HgCd2SSe2 (space group Imm2, no. 44)
functional: TPSS
mean atomic volume: 28.9 Å³ per atom

pyrochlore La2Zr2O7, (001) biaxial strain, ε = +1%
functional: HSE06
mean atomic volume: 14.4 Å³ per atom
observed: unstrained La2Zr2O7 (Fd-3m): volume 14.35 Å³/atom (diffraction)

Nb3TiN3 (space group Immm)
functional: LDA
mean atomic volume: 11.2 Å³ per atom

SnSi2 (space group Pm, no. 6)
functional: GFN1-xTB (tight binding)
mean atomic volume: 24.6 Å³ per atom

CaVNO2 (space group I4/mcm, no. 140)
functional: LDA
mean atomic volume: 10.2 Å³ per atom

TaCr4Al3 (space group P4/mmm, no. 123)
functional: rVV10
mean atomic volume: 14.4 Å³ per atom

Co7Pd (space group P-6m2)
functional: EAM (force field)
mean atomic volume: 11.7 Å³ per atom

In2GaBP4 (space group I-42m, no. 121)
functional: PET-OMAD-S (machine-learned potential)
mean atomic volume: 19.9 Å³ per atom

Hg4Zn3Se2Te5 (space group R3m, no. 160)
functional: r2SCAN
mean atomic volume: 30.8 Å³ per atom

GeSi2 (space group P-3m1)
functional: HSE06
mean atomic volume: 20.9 Å³ per atom

Sc2SiSe (space group R-3m, no. 166), uniaxial [11-20] strain of -1.5%
functional: PBEsol
mean atomic volume: 19.7 Å³ per atom

Mo2Al3 (space group I4/mmm), +1.2% biaxial strain in the (001) plane
functional: PBEsol
mean atomic volume: 15.3 Å³ per atom

beta-CuCNS (space group R3m, no. 160), (10-10) biaxial strain, ε = -3%
functional: HSE06
mean atomic volume: 17.6 Å³ per atom
observed: unstrained CuCNS (Pbca): volume 16.53 Å³/atom (diffraction)

UIr2Ge2 (space group I4/mmm, no. 139)
functional: PBEsol
remark: not the ground state
mean atomic volume: 17.1 Å³ per atom

Zn2CdO3 (space group Cmc2_1, no. 36)
functional: r2SCAN
mean atomic volume: 13.2 Å³ per atom

LaLiCdAs2 (space group P3m1, no. 156), (0001) biaxial strain, ε = +0.75%
functional: PBEsol
mean atomic volume: 23.5 Å³ per atom

Hf3AuN (space group Pm-3m, no. 221), (110) biaxial strain, ε = +2%
functional: r2SCAN
mean atomic volume: 17.2 Å³ per atom

Zn3GeS4 (space group Pmm2, no. 25)
functional: SevenNet-l3i5 (machine-learned potential)
mean atomic volume: 22.1 Å³ per atom

CH3F2NOS (space group P-1, no. 2), at 0.5 GPa
functional: r2SCAN+D3(BJ)-ATM
mean atomic volume: 10.7 Å³ per atom

CdHfN2 (space group P3m1, no. 156)
functional: HSE06
mean atomic volume: 13.6 Å³ per atom

HfPd2Co (space group P4/mmm)
functional: LDA
mean atomic volume: 14.1 Å³ per atom

ZrNbCoSi2 (space group I-4m2, no. 119)
functional: PBEsol
mean atomic volume: 15.5 Å³ per atom

RbKH2I4 (space group I422)
functional: PBEsol
mean atomic volume: 35.0 Å³ per atom

MnPd5 (space group Amm2), +1.5% uniaxial strain along [100]
functional: MACE-MPA-0 (machine-learned potential)
mean atomic volume: 15.6 Å³ per atom

orthorhombic WB
functional: HISS+SOC
mean atomic volume: 10.2 Å³ per atom
observed: WB (I41/amd): volume 10.27 Å³/atom (diffraction)

ordered SnS0.75Se0.25 (space group Amm2, no. 38), at 1.5 GPa
functional: rev-vdW-DF2
mean atomic volume: 23.9 Å³ per atom

Y4BiSb3 (space group Cmmm, no. 65)
functional: MACE-MPA-0 (machine-learned potential)
mean atomic volume: 30.5 Å³ per atom

BaGe5 (space group P6/mmm, no. 191)
functional: MACE-MPA-0 (machine-learned potential)
mean atomic volume: 23.3 Å³ per atom
observed: BaGe5 (Imma): volume 23.24 Å³/atom (293 K, diffraction)

ScAg2O4 (space group I4_1/a, no. 88)
functional: PBEsol
mean atomic volume: 11.3 Å³ per atom

Mg2LaBiO6 (space group R3), R3 order with 100% unlike pairs
functional: MACE-MPA-0 (machine-learned potential)
mean atomic volume: 13.1 Å³ per atom

C52H32N6 (space group P-1, no. 2), at 1 GPa
functional: HSE06+D3
mean atomic volume: 9.6 Å³ per atom
observed: C52H32N6 (P-1) at ambient pressure: volume 10.63 Å³/atom (295 K, diffraction)

Y4N2STeSe (space group P-1, no. 2), ordered P-1 structure with 80% unlike-atom pairs
functional: r2SCAN
mean atomic volume: 23.2 Å³ per atom